Ru5GeSi2 in No. 10, biaxially strained by -1% in the (100) plane | MACE-MPA-0 (machine-learned potential) | volume 13.3 Å³/atom
NbLiCl6 in No. 148 | SevenNet-l3i5 (machine-learned potential) | lowest optical phonon at the zone centre (negative if imaginary) 55.17 cm⁻¹
ordered GeS0.25Se0.5Te0.25 in No. 6 | rVV10 | hole mass (harmonic mean over directions) 0.481 m_e | shear modulus (Hill average) 13.62 GPa | Young's modulus (Hill average) 34.98 GPa | Poisson's ratio (Hill average) 0.284
CsO3Cl in No. 62 | PBEsol | volume 22.1 Å³/atom; vs measured: CsO3Cl (R3m): volume = 19.67 Å³/atom (298 K, diffraction)